hybrid DFT (HSE06) predicts that AgCd2GaO4 (I-4) has a theoretical smallest direct gap of 1.13 eV, a bandgap calculated with spin–orbit coupling (SOC) of 1.08 eV, a density of 6.46 g/cm3 and an energy above the convex hull of competing phases of 51 meV per atom.
HSE06+D3 predicts that IrPTe (Pbca, no. 61) has a total magnetic moment per atom of 0.00 Bohr magnetons per atom.
r²SCAN+rVV10 gives C2N2S2Sn (P-1, no. 2) a total magnetic moment per atom of 0.00 Bohr magnetons per atom.
DFT (r2SCAN) predicts that CdGeIn2N4 (Pmn2_1, no. 31) has a density of 6.80 g/cm3, an energy above the convex hull of competing phases of -3 meV per atom and an E_coh of 3.70 eV atom⁻¹.
DFT (r2SCAN) predicts that O5Ta2 (C2, no. 5) has a total magnetic moment per atom of 0.00 Bohr magnetons per atom.
DFT (r2SCAN) gives Mg2ZnS3 (Cmc21) (temperature: 300) a lattice thermal conductivity along the most conductive direction at 300 K (BTE, r2SCAN) of 15.88 W/mK, an isotopically pure average lattice thermal conductivity at 300 K (r2SCAN, BTE) of 14.82 W/mK, a proportion of heat-carrying phonon scattering due to four-phonon interactions in an r2SCAN BTE calculation at 300 K of 9.0 %, a phonon mean free path at 50% cumulative lattice thermal conductivity at 300 K (BTE, r2SCAN) of 104.9 nm, a r2SCAN-BTE κ_l ∥ a at 300 K of 13.11 W/mK and a b-axis lattice thermal conductivity at 300 K from the Boltzmann transport equation with r2SCAN of 13.69 W/mK.
r²SCAN+U predicts that Li2BiNi3O8 (R-3) has a bulk elastic modulus of 105 GPa.
r²SCAN, quasi-harmonic to first order gives MgTe5Zn4 (I-4, no. 82) a direction-averaged linear expansion coefficient α_L(300 K) computed with the r2SCAN functional of 8.4 10⁻⁶/K, a mean α_L (r²SCAN, 300–1000 K) of 8.8 10⁻⁶/K, a r2SCAN-calculated mean Grüneisen constant at 300 K of 0.87 and a r2SCAN thermal pressure coefficient at 300 K of 1.16 MPa/K.
r²SCAN+rVV10 predicts that S3SbTl3 (R3m, no. 160) has a density of 7.13 g/cm3, an energy above the convex hull of competing phases of -8 meV per atom and an E_coh of 3.15 eV atom⁻¹.
DFT (r2SCAN) predicts that O4VZr (P2/c, no. 13) has a phonon mean free path at 50% cumulative lattice thermal conductivity at 300 K (BTE, r2SCAN) of 25.6 nm and a proportion of heat-carrying phonon scattering due to four-phonon interactions in an r2SCAN BTE calculation at 300 K of 3.7 %.
DFT (r2SCAN) predicts that AgKO (I4/mmm, no. 139) has a static k value of 5.9.
r²SCAN's bands fitted to HSE06's (with spin-orbit coupling) gives Cu2Se3SiTeZn (P1, no. 1) (temperature: 600, bands: hse06, carriers: electrons, doping: 19) a HSE06 band gap of the underlying bands, including spin–orbit coupling of 1.68 eV.
r²SCANh predicts that chalcopyrite AgGaS2 has a theoretical smallest direct gap of 2.26 eV, a bandgap calculated with spin–orbit coupling (SOC) of 2.25 eV, a density of 4.67 g/cm3 and an energy above the convex hull of competing phases of -77 meV per atom. Experiment gives it a band gap of 2.7 eV (77 K, photoluminescence excitation) and a density of 4.72 g/cm³ (chalcopyrite, X-ray).
linear response in r²SCAN gives AlC3Ti4 (P6_3/mmc, no. 194) an electron-phonon coupling parameter λ_el-ph of 0.15.
DFT (r2SCAN) predicts that CoCuGe2Ni (Pmma, no. 51) has a density of 8.52 g/cm3, an energy above the convex hull of competing phases of 24 meV per atom, an E_coh of 4.33 eV atom⁻¹ and a DOS at E_F of 0.41 per eV per atom.
PBEsol, with HSE06's band energies predicts that Cs2Ag2HfS4 (C222) has a share of electron resistivity from LA and TA phonon scattering (nearest 5%) of 0.00 %, an electron momentum relaxation time of 10 fs, a μ_e (best axis, full e–ph matrix elements) of 39 cm²/Vs, an abs(S) at n_e = 10¹⁸ cm⁻³ (same model) of 450 uV/K, a m*_DOS (electrons, HSE06 bands) of 0.70 m_e and an acoustic scattering fraction of the p-type resistivity ρ_ac/ρ (nearest 5%) of 0.00 %.